DFT results

| formula | symmetry | system | method | work function [eV] | experiment |
|---|---|---|---|---|---|
| Hf5Si4 | P41212 | (102) surface | r2SCAN | 3.98 | - |
| (105) tetragonal Zr2N surface | I41/amd | - | r2SCAN | 2.82 | - |
| (0001) trigonal GaMg2B surface | P-3m1 | - | r2SCAN | 3.98 | - |
| V5Mn2Ru | P4/mmm | (111) surface | r2SCAN | 3.93 | - |
| (11-20) hexagonal AuMnS2 surface | P-6m2 | - | r2SCAN | 5.35 | - |
| (100) tetragonal Ru4WSc3 surface | P4/mmm | - | r2SCAN | 3.07 | - |
| (105) tetragonal CuLaSb2 surface | I4/mmm | - | r2SCAN | 4.11 | - |
| (0001) hexagonal Re2C surface | P63/mmc | - | r2SCAN | 5.94 | - |
| TiCr2 | I4/mmm | (101) surface | r2SCAN | 3.80 | - |
| (0001) trigonal In2Nb4C3 surface | P-3m1 | - | r2SCAN+rVV10 | 4.18 | - |
| ScI2 | P-3m1 | (0001) surface | r2SCAN+D4 | 3.29 | - |
| (10-10) kagome iron monostannide surface | P6/mmm | - | r2SCAN | 4.32 | FeSn (hexagonal kagome (alternating Fe3Sn and Sn2 layers), P6/mmm): work function 4.1 eV (film, (0001) face, secondary electron cut-off photoemission) |